Calculated properties

hexagonal BaPtSn in No. 187 by WC => density of states within about 0.2 eV of the Fermi energy 0.701 states/eV per atom, Fermi-surface average of v<sub>F</sub> 4.902 10⁵ m/s
RbPN2 in Fd-3m by TASK (remark: doubtful) => hole effective mass m<sub>h</sub>* harmonically averaged over directions 0.630 m₀
orthorhombic As<sub>2</sub>In<sub>5</sub>Sb<sub>3</sub> in No. 44 by PBEsol => volume 32 Å³ per atom
rhombohedral Hg<sub>3</sub>MgSe<sub>2</sub>Te<sub>2</sub> in No. 160 by HSE12 => calculated band-gap energy 0.3 eV
monoclinic KS<sub>2</sub>Sb in No. 15 by PBEsol => min. optical phonon freq. at Γ (imag. as negative) 53.87 cm^-1, mean phonon thermal conductivity κ<sub>ph</sub> at a temperature of 300 K 1.313 W/(m K), orientation-averaged phonon thermal conductivity at 300 K for isotopically pure material 1.317 W/(m K) [observed: thermal conductivity = 1.58 W/(m K) (300 K)]
CuPdAs in P4/nmm by r2SCAN => volume 15 Å³ per atom
cubic Mo<sub>3</sub>Ni in No. 223 by LDA => formation enthalpy 0.0 eV atom⁻¹
La2Mn2O3Te2 in Immm by PET-OMat-S (machine-learned potential) => shear modulus (VRH average) 32.10 GPa, isotropic Young's modulus in the Voigt–Reuss–Hill (VRH) scheme 82.80 GPa, ν (Hill average) 0.290, isotropic aggregate V<sub>P</sub> 4.214 km s⁻¹, transverse wave speed c<sub>T</sub> in a polycrystalline solid 2.293 km s⁻¹, θ<sub>D</sub> from elastic constants 276.6 K
tetragonal Ga<sub>2</sub>Ru in No. 139 by PET-OMAD-S (machine-learned potential) => shear modulus (VRH average) 87.29 GPa, isotropic Young's modulus in the Voigt–Reuss–Hill (VRH) scheme 223.0 GPa, C<sub>11</sub> 259.8 GPa, C<sub>12</sub> 140.7 GPa, C<sub>13</sub> 110.3 GPa, C<sub>33</sub> 262.8 GPa
trigonal CdS<sub>3</sub>Zn<sub>2</sub> in No. 156, ε<sub>biax</sub> = +2.4% in the (11-20) plane by PET-OMAD-S (machine-learned potential) => mean phonon thermal conductivity κ<sub>ph</sub> at a temperature of 300 K 10.63 W/(m K), κ<sub>L</sub> perpendicular to c at 300 K 11.37 W/(m K), lattice thermal conductivity κ<sub>L</sub> along c at 300 K 9.170 W/(m K), orientation-averaged phonon thermal conductivity at 300 K for isotopically pure material 11.11 W/(m K)
monoclinic Co<sub>6</sub>MnSi<sub>4</sub>V in No. 12, keeping the MnVCo<sub>6</sub>Ga<sub>4</sub> lattice by PBEsol => average nearest-neighbor distance 2.417 angstrom, average distance from the Si site to its 14 nearest neighbors 2.617 angstrom
SrMgPO4F in C2/c by PBEsol0 => min. optical phonon freq. at Γ (imag. as negative) 51.24 cm^-1
orthorhombic Hf<sub>2</sub>O<sub>6</sub>PbSr in No. 44 by r2SCAN => calculated band-gap energy 4.0 eV
AlNiP in P63/mmc, on the lattice of MgNiP by PBEsol => density of states within about 0.2 eV of the Fermi energy 0.516 states/eV per atom, largest atomic spin magnetic moment 0.000 μ_B
monoclinic Br<sub>5</sub>I<sub>3</sub>Mg<sub>2</sub>V<sub>2</sub> in No. 8 by HSE06+D3(BJ) (remark: not the ground state) => calculated band-gap energy 3.6 eV
cubic IrMgScSi in No. 216 by PBEsol => hole effective mass m<sub>h</sub>* harmonically averaged over directions 0.474 m₀, shear modulus (VRH average) 47.33 GPa, isotropic Young's modulus in the Voigt–Reuss–Hill (VRH) scheme 128.3 GPa, C<sub>11</sub> 172.6 GPa, C<sub>12</sub> 134.9 GPa